Computed values

CaNpF6 in P2_1/m, no. 11 was studied in r2SCAN, where its maximum magnetic moment on an individual atom equals 2.60 Bohr magnetons, its magnetization equals 0.00 T and its energy change from FM to the most stable non-FM ordering equals -1 meV per magnetic atom.

Within r²SCAN+rVV10, diphosphorus pentoxide (P2O5) in C2, no. 5 is found to have a net spin moment of 0.00 Bohr magnetons per atom.

RbAgCu2I4 in P2, no. 3 was studied in r²SCAN+rVV10, where its net spin moment equals 0.00 Bohr magnetons per atom.

rhombohedral perovskite cesium germanium triiodide was studied in PBE, where its formation energy from the elements equals -0.85 eV per atom.

cesium hexachlorotitanate (Cs2TiCl6) in Fm-3m, no. 225 was studied in PBE, where its ρ_calc equals 2.94 g/cc, its ΔE vs. competing phases equals -87 meV/atom and its cohesive energy of the solid equals 3.60 eV per atom. Experiment gives Cs2TiCl6 (Fm-3m) a density of 3.28 g/cm³ (298 K).

SrIrF7 in C2/m, no. 12 was studied in PBE, where its volume per atom equals 15.7 Å³/atom.

Within r2SCAN, GdPt2Si2 in P4/nmm is found to have a volume per atom of 17.3 Å³/atom. Experimentally, it has a volume of 17.17 Å³/atom (diffraction).

Fr2CuVS4 in Fddd, no. 70 was studied in r²SCAN+rVV10, where its net spin moment equals 0.00 Bohr magnetons per atom.

Within HSE06, Mg2BeH6 in P-1, no. 2 is found to have a calculated band gap of 4.26 eV.

Within r2SCAN, CaC2O5 in Fdd2, no. 43 is found to have a volume per atom of 11.2 Å³/atom.

Within r²SCAN+rVV10, Ta2RhIrSn2 in I-42d, no. 122 is found to have a ρ_calc of 12.72 g/cc, a ΔE vs. competing phases of -1 meV/atom and a cohesive energy of the solid of 6.74 eV per atom.

Within PBE, Ni7B8 in Immm is found to have a net spin moment of 0.00 Bohr magnetons per atom.

Within r2SCAN, CaGd2Se4 in Fd-3m, no. 227 is found to have a maximum magnetic moment on an individual atom of 6.99 Bohr magnetons, a magnetization of 0.00 T and an energy change from FM to the most stable non-FM ordering of -2 meV per magnetic atom.

Na3Fe2O2S2 in C2/c, no. 15 was studied in r2SCAN, where its volume per atom equals 16.4 Å³/atom.

Within r²SCAN+rVV10, Al3PS3 in Cm is found to have a calculated band gap of 1.85 eV.

CuMg3Ni3O8 in P-1, no. 2 was studied in r2SCAN (remark: the magnetic order is undecided), where its maximum magnetic moment on an individual atom equals 1.65 Bohr magnetons, its magnetization equals 0.24 T, its magnitude of the spin polarisation P at the Fermi energy equals 70 % and its energy change from FM to the most stable non-FM ordering equals 1 meV per magnetic atom.

Within r2SCAN, Lu3AlO6 in Cmc21 is found to have a volume per atom of 12.3 Å³/atom.

Within PBE, CsNaS in P4/nmm, no. 129 is found to have a formation energy from the elements of -1.08 eV per atom.

Ra2BaPoO6 in Fm-3m was studied in HSE06, where its calculated minimum direct band gap equals 3.84 eV, its ρ_calc equals 7.99 g/cc and its ΔE vs. competing phases equals 13 meV/atom.

TlAuSe in Cmme, no. 67 was studied in r²SCAN+rVV10, where its formation energy from the elements equals -0.24 eV per atom.

Within r²SCAN+rVV10, NbW3S8 in Pmm2, no. 25 is found to have a net spin moment of 0.00 Bohr magnetons per atom.

Tl3NbTe4 in I-43m was studied in r²SCAN with spin-orbit coupling, where its E_g (r2SCAN+SOC) equals 1.33 eV.

perovskite LaNiO3 in R-3c, no. 167 (u: 8.9, double counting: following, kelvin: 600) was studied in PBEsol+DMFT at 600 K with U = 8.9 eV and no U on the anions, where its smaller of the magnetic-ion shares of the valence and conduction band edge states in DMFT, taken as 0 when no gap exists or a wide band sets it equals 0.0 %.

Within r2SCAN, YFe2AsN in Cmcm, no. 63 is found to have a volume per atom of 14.1 Å³/atom.